Crystal & Space group & Method & Theoretical lowest direct bandgap [eV] & experiment \\
\hline
KLiS & P4/nmm & HSE06 hybrid DFT & 4.20 & - \\
NaAg3O2 & Ibam & HSE06 hybrid DFT & 1.79 & - \\
RbLu2ScO5 & R3m & HSE06 hybrid DFT & 4.44 & - \\
FrCoFeO4 & F-43m & r2SCAN+U & 1.95 & - \\
Mg3Mn2TiO6 & C2 & r2SCAN+U & 1.31 & - \\
IrSi3P3 & Cm & HSE06 hybrid DFT & 2.52 & smallest direct gap 1.8 eV (powder, diffuse reflectance) \\
MnCrWO6 & P4_2nm & r2SCAN+U & 0.74 & - \\
Na3NiCoMnO6 & Cm & r2SCAN+U & 1.03 & - \\